Formula & Symmetry & System & Functional & Remark & Average volume per atom [Å³/atom] & measured \\
\hline
tetragonal FePt3 & I4/mmm & (001) in-plane biaxial strain of +0.75% & HSE06 hybrid DFT & doubtful & 15 & unstrained FePt3 (Pm-3m): volume = 14.42 Å³/atom (diffraction) \\